Calculated properties

LDA gives the (110) surface plane of CuAsN2 (I-42d) (9.6 Å slab) a γ_surf of 1.2 J/m2.
PBE predicts that TiIrO4 (Cmmm) has a lowest Γ-point phonon frequency excluding acoustic modes (imaginary reported as negative) of -122.7 1/cm.
PBE predicts that a neutral strontium vacancy (V_Sr) in Sr2ZrTiO6 (I4/m) (vs. pure elements, 30 atoms/cell) (remark: doubtful: it includes the strain energy of another functional's geometry) has an energy of formation of 8.5 eV.
When In2O3 (Ia-3) is measured, the electron affinity is 4.45 eV. PBE predicts that the (0001) surface plane of corundum-type indium oxide (R-3c) (4.9 Å slab) has an electron affinity of 4.4 eV.
PET-OMat-S (machine-learned potential) gives Ti2ZrCN2 (P3m1) a Hill shear modulus of 155.8 GPa, a polycrystalline Young's modulus (Hill) of 386.6 GPa, a C11 of 448.5 GPa, a C12 of 141.8 GPa, a C13 of 154.5 GPa and a C33 of 437.6 GPa.
AM05 gives the (111) surface plane of Cu3Ni (Pm-3m) (8.2 Å slab) an average DOS within approximately ±0.2 eV of the Fermi level of 0.510 states/eV per atom.
PBE predicts that the (001) surface plane of B1 lutetium nitride (11.9 Å slab) has a γ_surf of 1.2 J/m2.
Measurements on CsCl (Fm-3m) find a volume of 43.24 Å³/atom (diffraction). PBEsol predicts that rock-salt cesium chloride (Fm-3m) has an atomic volume of 41 Å^3/atom.
In the lab, InS (β, orthorhombic) shows a smallest direct gap of 2.58 eV. HSEsol gives InS (indium monosulfide) (P-6m2) a calculated lowest direct band-gap energy E_dir of 1.505 eV.
LDA predicts that Y3Sc3FeP2 (Amm2) has an atomic volume of 20 Å^3/atom.
PBE predicts that the (10-11) surface plane of GeBi2S2Te2 (R-3m) (3.5 Å slab) has an average nearest-neighbor distance of 2.664 Å, a distance between the top and bottom atomic planes of the slab of 2.319 Å and a minimum nearest-neighbour distance of 2.488 Å.
r2SCAN+rVV10 predicts that the (001) surface plane of rock-salt chromium monotelluride (11.4 Å slab) has a vacuum work function of 4.5 eV.
HSE06 predicts that Al2SeS (P-6m2) has a calculated maximum gap around the Fermi energy of 1.878 eV and a calculated electronic gap between occupied and empty levels of 1.878 eV.
PBEsol predicts that the (11-20) surface plane of TiSiC2 (P3m1) (9.7 Å slab) has a γ_surf of 2.0 J/m2.
PBE predicts that a neutral sulfur-on-selenium antisite (S_Se) (site 1 of 2) in a sheet of Hf3S4Se2 (vs. pure elements, 27 atoms/cell) has an energy of formation of -0.4 eV.
PBE gives neutral boron in an interstitial position (B_i) in TiNi2AuZn2 (P4mm) (cell size N_atoms = 24) a largest host-atom relaxation distance of 0.374 Å.